DFT results

Within hybrid DFT (HSE06), Sr2AlNbO6 (Fm-3m) is found to have a calculated Eg^dir of 4.51 eV.
Within DFT (r2SCAN), neutral V(N) in Hf4SiN3 (P63/mmc, hexagonal) is found to have a change in net magnetic moment per vacancy of 0.00 Bohr magnetons.
Within hybrid DFT (HSE06), Sb2OF8 (C2/c) is found to have a calculated band gap Eg of 4.9 eV.
Within DFT (r2SCAN), a neutral Ni vacancy in Zr2CoNi6 (C2/m) (Ni-rich) is found to have a formation energy of 1.6 eV.
the Nd3TlN(110) surface (Pm-3m, cubic) was studied in DFT (r2SCAN), where its surface formation energy equals 1.2 J m-2.
Within r2SCAN+U with 3 eV on V, the (100) surface of AlVO3 (R-3) (on: anion, u: V 3) is found to have an E_ads(H) on an anion of -0.36 eV.
Within DFT (r2SCAN), the Ba4CaMgSi8B4O28(11-1) surface (Cm, monoclinic) is found to have a surface formation energy of 1.2 J m-2.
Within RPBE, the (110) surface of Cd2V2O7 (C2/m) (remark: on (110), next to Cd, O and V) is found to have a DFT-RPBE H2 dissociation barrier starting from the gas-phase molecule of 0.647 eV and a H2 dissociation TS energy (RPBE) of 0.65 eV.
Neutral V(Zn) in AgZnGaSe3 (Cm, monoclinic) (Zn-rich growth conditions) was studied in DFT (r2SCAN), where its formation energy equals 1.8 eV.
Within derived from a search for surface states (r2SCAN), h-yttrium indate is found to have a bulk bandgap retention at the surface with a semilocal functional of 95 %.
Within DFT (r2SCAN), neutral V(Cu) in NdCuS2 (P21/c, monoclinic) (remark: 4f moments left out) is found to have a change in net magnetic moment per vacancy of 0.00 Bohr magnetons.
Na2AuSb (Cmcm, orthorhombic) was studied in hybrid DFT (HSE06), where its calculated Eg^dir equals 0.72 eV and its calculated E_gap with SO coupling equals 0.55 eV.
Within hybrid DFT (HSE06), Sc2V3O8 (C2/m) is found to have a magnetic moment of 0.0 μB/atom.
the Ti8NiZn3(106) surface (P4/mmm, tetragonal) (spin polarisation off) was studied in DFT (r2SCAN), where its WF equals 4.4 eV.
Within DD-RSH-CAM with spin-orbit coupling, phoenicochroite (lead chromate oxide) is found to have a calculated band gap Eg of 3.5 eV. In the lab, Pb2CrO5 (C2/m) shows a band gap of 2.2 eV (film, spectral photoconductivity).
Be35AuO36 (P3m1) was studied in DFT (r2SCAN) (remark: the magnetic order is undecided), where its magnetic moment equals 0.0 μB/atom.